Computed values

GGA-PBEsol gives MnPt7 in No. 139 (+0.5% uniaxial strain parallel to [110]) a V/N of 14.8 Å^3/atom. PET-MAD-S 1.6 (machine-learned potential) predicts that chromium gallium carbide MAX phase in No. 194 has a V/N of 10.9 Å^3/atom. PET-OMat-S (machine-learned potential) gives CdPd2Pt in No. 123 a V/N of 16.4 Å^3/atom. rVV10 gives C9H3Br2NO2S in No. 15 a V/N of 13.4 Å^3/atom. r²SCAN+rVV10 gives FePS4 in No. 12 a V/N of 17.3 Å^3/atom. GGA-PBEsol gives Ni3In2Se2 in R-3m a V/N of 16.6 Å^3/atom. HISS predicts that Zr2CoPtCu2Ga2 in P-4m2 has a V/N of 14.9 Å^3/atom. r²SCAN gives CaIn4V2 in No. 139 (remark: not the ground state) a V/N of 21.7 Å^3/atom. r²SCAN predicts that AlNbO6Pb2 in No. 225 has a V/N of 12.1 Å^3/atom. r²SCAN+SOC predicts that Rh8V in No. 139 (pressure: 9 GPa) has a V/N of 13.2 Å^3/atom. PBEsol+D3 predicts that C14H4I6N4 in No. 2 has a V/N of 17.9 Å^3/atom. GGA-PBEsol gives Cr4InNiSe8 in No. 216 (+2.25% uniaxial strain parallel to [001]) (remark: doubtful) a V/N of 20.3 Å^3/atom. LDA predicts that HfSc2Zn3 in No. 123 has a V/N of 16.8 Å^3/atom. SevenNet-0 (machine-learned potential) predicts that chromium diboride in No. 166 (under biaxial strain of -2.4% in the (10-10) plane) has a V/N of 7.8 Å^3/atom. Experimentally, unstrained CrB2 (P6/mmm) has a volume of 7.82 Å³/atom (diffraction). GGA-PBEsol gives BiCd3Cl3 in No. 6 (remark: doubtful: the cells may differ in a second way, such as a distortion that only some of them made, so their differences needn't come from the stated change) a V/N of 31.1 Å^3/atom. r²SCAN+rVV10 gives Cu3K2P2Rb in No. 166 a V/N of 23.1 Å^3/atom. rVV10 gives C6H11NO2 in No. 33 (pressure: 4 GPa) a V/N of 6.9 Å^3/atom. MACE-MPA-0 (machine-learned potential) predicts that Co7Nb2 in No. 12 (under biaxial strain of -0.8% in the (100) plane) has a V/N of 12.2 Å^3/atom. rigid-ion Morse (force field) predicts that Zr3TiO8 in P-43m (at 2.5 GPa) has a V/N of 11.0 Å^3/atom. GGA-PBEsol predicts that CdPb3S4 in No. 123 has a V/N of 24.3 Å^3/atom. GGA-PBEsol gives AlFe2Hf in No. 221 a V/N of 13.2 Å^3/atom. GGA-PBEsol predicts that GaTi3 in No. 63 has a V/N of 15.7 Å^3/atom. Experimentally, GaTi3 (P63/mmc) has a volume of 16.54 Å³/atom (diffraction). r²SCAN predicts that Fe3Ga4Ru in No. 123 (remark: doubtful: it relaxed to a cell whose proportions differ from the given one's by over 8%) has a V/N of 13.0 Å^3/atom. SOGGA gives OP3Zr4 in No. 65 a V/N of 16.3 Å^3/atom. r²SCAN predicts that Nb2C in Pnnm has a V/N of 14.0 Å^3/atom. GGA-PBEsol gives CuSe in I4/m a V/N of 20.0 Å^3/atom. In the lab, CuSe (P63/mmc) shows a volume of 19.31 Å³/atom (diffraction). HSE predicts that RuFeP4 in P2/m has a V/N of 13.3 Å^3/atom. mBEEF gives AgCu3 in No. 139 a V/N of 12.9 Å^3/atom. GGA-PBEsol gives Mg3Y3Au2Cu in P-62m (+1.2% biaxial strain in the (11-20) plane) a V/N of 21.8 Å^3/atom. PET-OMat-S (machine-learned potential) gives B2 AgSc (under biaxial strain of +0.5% in the (001) plane) a V/N of 20.3 Å^3/atom. Measurements on unstrained AgSc (Pm-3m) find a volume of 19.86 Å³/atom (diffraction). optPBE-vdW gives Ba2TiRuO6 in P4/mmm a V/N of 13.1 Å^3/atom. GGA-PBEsol predicts that Li2MgSi in No. 216 has a V/N of 15.9 Å^3/atom.